Task: estimate the PBE+D3 result for InGa2Al3N6 (P31m).
Answer: theoretical E_gap 2.12 eV

Q: What does r2SCAN give for Zr2AlC MAX phase (P6_3/mmc)?
A: The ΔE_f is -0.78 eV atom⁻¹.

Task: estimate the PBE+D3 result for the (100) surface of rutile SnO2 (P42/mnm) (7.2 Å film).
Answer: E_vac − E_VBM 8.11 eV
In the lab, SnO2 (P42/mnm) shows an ionisation energy of 8.6 eV.

Q: What does r2SCAN give for S substituting for Se (3-fold site) in Nb4VSe8 (P63/mmc) (1 in 16)?
A: The energy of substitution is -0.42 eV.

Q: What does RPBE give for Ge3Si3SeN7 (P1) (middle pair) (remark: doubtful: it includes the strain energy of another functional's geometry)?
A: The pair interaction energy E_int (negative values indicate attraction) is -2.932 eV.

Q: What does PBE+D3(BJ) give for a neutral N vacancy defect (site 2 of 5) in Al6N5P (P3m1) (36-atom cell, from the pure elements) (remark: doubtful: it includes the strain energy of another functional's geometry)?
A: The energy of formation is 5.98 eV.

Q: What does PBE give for a neutral P vacancy defect (site 3 of 3) in ordered Ta0.25Nb0.75As0.25P0.75 (Cm) (24-atom cell, from the pure elements)?
A: The energy of formation is 4.30 eV.

Task: estimate the SevenNet-0 (machine-learned potential) result for a (010)-oriented Sn2GeSeTe2 surface (P2_1/m) (4.3 Å film).
Answer: surface energy σ 0.11 J/m^2

Q: What does PBEsol give for CrMo5Si2 (P-4m2) (remark: doubtful: it includes the strain energy of another functional's geometry)?
A: The ΔE_f is -0.33 eV atom⁻¹.

Task: estimate the PBEsol result for a (110)-oriented beta-Sn surface (12.4 Å film).
Answer: work function 4.43 eV
As measured, Sn (I41/amd) has a work function of 4.42 eV.

Task: estimate the LDA result for beta-Si3N4.
Answer: ΔE_f -1.49 eV atom⁻¹
Measurements on it find a formation enthalpy of -828 kJ/mol (powder, 298.15 K, fluorine combustion calorimetry).

Q: What does r2SCAN give for Zr2TiN3 (I4/mmm)?
A: The electronic density of states near the Fermi level (within about 0.2 eV) is 0.368 states/eV per atom.

Task: estimate the LDA result for Ni substituting for Cr in CuCrS2 (R3m) (1 in 7) (remark: doubtful: the moment doesn't fit the electron count, so bands are partly filled on this k-mesh).
Answer: theoretical occupied-unoccupied gap 0.000 eV

Q: What does r2SCAN give for the (010) surface of Nb3CN2 (Amm2) (13.7 Å film)?
A: The electronic density of states near the Fermi level (within about 0.2 eV) is 0.405 states/eV per atom.

Task: estimate the PBE result for the (001) surface of NaBiSe2 (Fd-3m) (12.1 Å film).
Answer: mean nearest-neighbour (NN) spacing 2.867 Å, film thickness (nucleus to nucleus) 9.222 Å and minimum nearest-neighbour distance 2.765 Å

Task: estimate the r2SCAN result for Cd6S5Te (P1).
Answer: unit-cell parameter a 4.252 Å, cell parameter along the b axis 8.108 Å, unit cell dimension c 10.07 Å, mass per unit volume 4.947 g cm⁻³, mean nearest-neighbour (NN) spacing 2.570 Å and mean bond length at the Te site for 4-fold coordination 2.776 Å